DFT results

Formula  Space group  Functional  Volume [Å³ per atom]  experiment
CdGa2GeN4  I-42m  r²SCAN  12.2  -
monoclinic Zr24RuW7N48  Cm  r²SCAN  12.4  -
triclinic Ba10(O2)(PO4)6  P-1  PBE0  16.4  -
orthorhombic Si5C5H2  Cmc21  r2SCAN+rVV10  10.0  -
cubic CePmN2  Fd-3m  r²SCAN  16.4  -
PbLu3Bi8Sc4Te24  R3m  r2SCAN+rVV10  33.3  -
trigonal Li2SnF6  P-31m  r2SCAN+rVV10  11.9  -
Co18Ni14IrCu8Au2  R-3m  r²SCAN  11.2  -
La16OTe31  Cm  r²SCAN  32.6  -
rhombohedral BeCo2Al6O12  R-3m  r2SCAN+U  9.1  -
cubic Sc3MgCu4  Im-3m  r²SCAN  16.6  -
orthorhombic GeO2  Pnma  r²SCAN  10.1  GeO2 (P42/mnm): volume = 9.22 Å³/atom (diffraction)
triclinic NiAl3V4O16  P-1  r2SCAN+U  10.9  -
monoclinic Li3NiFeSc3O8  C2  r2SCAN+U  9.9  -
monoclinic Ni(NO3)2·2H2O  P21/c  r2SCAN+U+rVV10  9.1  -
tetragonal B2AsP  I-42d  r²SCAN  12.6  -